Computed values

cubic K2SiF6 by PBE0 => calculated minimum vertical gap between the valence and conduction bands 10.38 eV, density 2.66 g/cm^3 [experiment: optical gap = 9.6 eV (powder, 7.3 K, exciton peak in synchrotron VUV luminescence excitation spectrum), density = 2.666 g/cm³ (cubic, 290 K)]
Ti5Sn2S12 in C2/m by HSE => calculated minimum vertical gap between the valence and conduction bands 0.37 eV
K2NiPdF6 in P4/m by r2SCAN+U => calculated minimum vertical gap between the valence and conduction bands 2.05 eV
Au4BrCl3 in Pmm2 by HSE => calculated minimum vertical gap between the valence and conduction bands 2.85 eV